Compound & Space group & Case & Method & Result & experiment \\
\hline
C$_6$H$_7$NTe$_3$ & P2$_1$/m & - & HISS & calculated E$_g$ (direct) 1.066 eV; reciprocal of the direction-averaged inverse hole effective mass 0.740 m_e & - \\
ScIn$_2$GaN$_4$ & Cmmm & - & DFT-HSE06 & calculated E$_g$ (direct) 1.983 eV & - \\
C12H12CrO6 & R3 & at 0.5 GPa & r²SCAN+D3(BJ) & calculated E$_g$ (direct) 3.566 eV & - \\
K$_3$BrI$_2$ & Imm2 & - & DFT-HSE06 & calculated E$_g$ (direct) 4.837 eV & - \\
Cs$_2$TeCl$_2$Br$_4$ & I4/mmm & - & MS2 & calculated E$_g$ (direct) 2.643 eV & - \\
ordered SrSe$_{0.5}$Te$_{0.5}$ & P4/nmm & - & DFT-HSE06 & calculated E$_g$ (direct) 2.533 eV; reciprocal of the direction-averaged inverse hole effective mass 0.619 m_e & - \\
Ag3AsS3 & R3c & - & HSE06@PBE & calculated E$_g$ (direct) 2.436 eV & smallest direct gap = 2.17 eV (optical absorption) \\
HgCl2 & Pnma & +3% biaxial strain in the (100) plane & GW (G0W0@PBE) & calculated E$_g$ (direct) 5.330 eV & unstrained HgCl2 (Pnma): optical gap = 4.45 eV (300 K, optical absorption edge) \\
Cs$_3$MoO$_3$Cl$_3$ & R3 & - & DFT-HSE06 & calculated E$_g$ (direct) 4.796 eV & - \\
TiZr$_3$SSe$_7$ & P3m1 & - & HSEsol & calculated E$_g$ (direct) 0.826 eV & - \\
Be$_2$Zn$_2$S$_3$Se & P3m1 & - & DFT-PBEsol & calculated E$_g$ (direct) 2.313 eV & - \\
HfO2 & Pbcn & -0.75% uniaxial strain along [001] & GW (G0W0@r²SCAN) & calculated E$_g$ (direct) 6.841 eV & unstrained HfO2 (phase not stated): smallest direct gap = 5.9 eV \\
InGeTe$_3$ & P$\bar{3}$1m & - & GW (G0W0@PBEsol) & calculated E$_g$ (direct) 1.053 eV & - \\
TeBiCl & P3m1 & - & DD-PBE0 & calculated E$_g$ (direct) 1.876 eV & TeBiCl (polar hexagonal layered, P63mc): band gap = 0.7 eV (optical spectroscopy) \\
C$_6$H$_5$ClN$_2$O$_2$ & Pc & - & HSE06+D3(BJ) & calculated E$_g$ (direct) 2.465 eV & - \\
NaLi$_2$LaP$_2$ & P$\bar{3}$m1 & - & DFT (LDA) & calculated E$_g$ (direct) 1.075 eV & - \\
WSe2 & P-6m2 & +5.4% shear strain between [11-20] and [1-100] & GFN1-xTB (tight binding) & calculated E$_g$ (direct) 1.972 eV & WSe2 (P63/mmc): smallest direct gap = 1.69 eV (as the energy of the A exciton, extrapolated to 0 K, by reflectance contrast spectroscopy, on a flake 20 nm thick) \\
zircon lutetium vanadate & - & +0.5% uniaxial deformation along [110] & DFT-r2SCAN & calculated E$_g$ (direct) 3.289 eV & LuVO4 (I41/amd): optical gap = 3.76 eV (at an unstated temperature, by optical absorption, on a single crystal) \\
C$_2$H$_5$N$_{11}$O$_2$ & P$\bar{1}$ & at 4.5 GPa & r²SCAN+D3(BJ) & calculated E$_g$ (direct) 1.904 eV & - \\
Ac$_2$O$_3$ (actinium sesquioxide) & P$\bar{3}$m1 & (0001) plane strained biaxially by -1% & HSEsol & calculated E$_g$ (direct) 5.171 eV & - \\
C$_9$H$_6$AuClN$_3$PS$_3$ & P$\bar{1}$ & - & r²SCAN+D4 & calculated E$_g$ (direct) 3.273 eV & - \\
YGeTaO$_6$ & P4$_2$nm & - & DFT-HSE06 & calculated E$_g$ (direct) 4.306 eV & - \\
SnS$_2$ (stannic sulfide) & R$\bar{3}$m & at 3 GPa & r²SCAN+D3(BJ) & calculated E$_g$ (direct) 1.944 eV & SnS2 (P-3m1) at ambient pressure: smallest direct gap = 2.88 eV (optical measurement) \\
ordered Ga$_{0.375}$Al$_{0.625}$N & P1 & P1-ordered, unlike-pair fraction 50% & PBE0@PBE & calculated E$_g$ (direct) 5.315 eV & - \\